Q: What does DFT-PBE give for α-MoB?
A: The volume is 10.4 Å³/atom.
When MoB (I41/amd) is measured, the volume is 10.23 Å³/atom (diffraction).

Task: estimate the GFN1-xTB (tight binding) result for Co₄GeSi₃ [R3, no. 146] (-2.25% biaxial strain in the (0001) plane).
Answer: energy relative to the unstrained cell 10.12 meV/atom and mean in-plane stress, positive in tension -6.516 GPa

Task: estimate the MACE-MPA-0 (machine-learned potential) result for Ti₂Pb₂P₃Cl₃ [P6̄m2, no. 187].
Answer: energy of formation -0.63 eV/atom

Q: What does r2SCAN+D3(BJ) give for MgSnO2 [Imma] (-3.6% uniaxial strain along [010], other dimensions held)?
A: The mean distance to the nearest neighbour is 2.019 Å, the shortest distance from Mg to its first shell of neighbours is 1.967 Å and the longest distance from Mg to its first shell of neighbours is 1.967 Å.